First-principles data

Calculations on CoFe<sub>7</sub> in No. 225 with PBEsol+SOC yield a net magnetic moment μ of 2.5 Bohr magnetons per atom.
With DFT (r2SCAN), we obtain for Pb<sub>3</sub>Sn<sub>2</sub>Se<sub>2</sub>Te<sub>3</sub> in No. 12 (remark: without LO-TO splitting) a maximum zone-center phonon frequency (no LO-TO splitting) of 123 cm^-1.
Calculations on NiPtAg<sub>12</sub> in No. 2 with EAM (force field) (remark: without LO-TO splitting) yield a maximum zone-center phonon frequency (no LO-TO splitting) of 191 cm^-1.
With HISS, we obtain for MgRh<sub>4</sub>CoGa<sub>2</sub> in No. 123 (under +3.6% shear between [001] and [110]) a calculated band-gap energy of 0.0 eV.
With PET-OMat-S (machine-learned potential), we obtain for Pt<sub>5</sub>Ru<sub>2</sub>Al<sub>7</sub> in No. 65 an average volume per atom of 14 Å³ per atom.
With hybrid DFT (HSE06), we obtain for RbLi2BrCl2 in Immm, No. 71 (+0.8% uniaxial deformation along [010]) (remark: doubtful) a directional harmonic mean hole mass ⟨1/m<sub>h</sub>*⟩⁻¹ of 1.501 mₑ.
Calculations on AuCu<sub>2</sub>GeTe<sub>4</sub> in No. 121 (under biaxial strain of +1% in the (001) plane) with DFT (LDA) yield a near-Fermi-level density of states (DOS, window half-width ≈ 0.2 eV) of 0.488 states/eV per atom.
With DFT (PBEsol), we obtain for PdZrF<sub>6</sub> in No. 148 (P = 4.5 GPa) a reflectivity at 589 nm of 5.109 %, a refractive index at a wavelength of 589 nm of 1.584, an extinction coefficient κ (λ = 589 nm) of 0.009, a refractive index at a wavelength of 193 nm of 1.547 and an extinction coefficient κ (λ = 193 nm) of 0.170.
Calculations on TaW<sub>7</sub> in No. 12 with AM05 (remark: doubtful: it includes the strain energy of another functional's geometry) yield an E<sub>f</sub> of 0.0 eV atom⁻¹.
With DFT (PBEsol), we obtain for Li7Cu in Cmmm (on the lattice of Ag7Cu) a mean nearest-neighbour distance of 2.663 Å and a ⟨d<sub>NN</sub>⟩ (Li site, 12-fold coordination) of 2.857 Å.
With MACE-MPA-0 (machine-learned potential), we obtain for IrAsTe in Pmn21 (remark: without LO-TO splitting) a maximum zone-center phonon frequency (no LO-TO splitting) of 231 cm^-1.
Calculations on LaCu<sub>2</sub>Si in No. 63 with DFT (r2SCAN) yield an E<sub>f</sub> of -0.4 eV atom⁻¹.
With SevenNet-l3i5 (machine-learned potential), we obtain for WMo<sub>2</sub>CrC<sub>4</sub> in No. 25 (Pmm2 atomic arrangement with 22% mixed pairs) an energy per atom referenced to the Pmm2-ordered phase with 44% unlike pairs of -11.53 meV per atom.
With CAM-B3LYP, we obtain for ordered In<sub>0.8</sub>Al<sub>0.2</sub>P<sub>0.8</sub>As<sub>0.2</sub> in No. 160 (remark: doubtful: the k-mesh, or the interpolation on it, may be too coarse) a calculated E<sub>g</sub>^dir of 4.582 eV.
Calculations on InGaWO<sub>6</sub> in No. 163 with DD-RSH-CAM yield a calculated band-gap energy of 4.9 eV.
Calculations on Y<sub>2</sub>Pd<sub>3</sub>ZnSi<sub>4</sub> in No. 115 (under biaxial strain of -1% in the (001) plane) with hybrid DFT (HSE06) yield a calculated band-gap energy of 0.0 eV.
Calculations on V<sub>5</sub>W<sub>2</sub> in No. 166 with AM05 yield a calculated band-gap energy of 0.0 eV.
Calculations on Ba2Ir3O8 in C2/m (+2.4% biaxial strain in the (001) plane) with MACE-MPA-0 (machine-learned potential) yield an average volume per atom of 16 Å³ per atom.
Calculations on V2MoSe6 in P-1 (P-1 order) with r²SCAN+D3(BJ) yield an average volume per atom of 20 Å³ per atom.
With PET-MAD-S 1.6 (machine-learned potential), we obtain for TaV2C2 in Immm a modulus of rigidity (Hill average) of 108.0 GPa, an aggregate Young's modulus Y (VRH) of 278.8 GPa, a ν<sub>VRH</sub> of 0.291, a longitudinal wave speed c<sub>L</sub> in a polycrystal of 6.385 km/s, a transverse sound velocity v<sub>t</sub> of the polycrystalline aggregate of 3.467 km/s and a θ<sub>D</sub> from the mean sound velocity of 512.5 K.
With mBEEF, we obtain for FeZn12 in Im-3 a near-Fermi-level density of states (DOS, window half-width ≈ 0.4 eV) of 0.341 states/eV per atom, a spin polarisation in the vicinity of the Fermi level of -7.75 % and a maximum local spin moment of 2.527 Bohr magnetons.
Calculations on Ca<sub>3</sub>SiO in No. 74 with WC (remark: doubtful: the gap is so narrow that the bands may be crossed or inverted) yield a calculated E<sub>g</sub>^dir of 0.051 eV. When it is measured, the band gap is 0.87 eV (powder, diffuse reflectance).
With MS2, we obtain for L12 PdCu<sub>3</sub> (-1% strain applied along the [111] axis) a near-Fermi-level density of states (DOS, window half-width ≈ 0.2 eV) of 0.384 states/eV per atom and an average v<sub>F</sub> of 6.772 10⁵ m/s.
Calculations on CS<sub>2</sub> in No. 136 with rVV10 yield an average volume per atom of 25 Å³ per atom.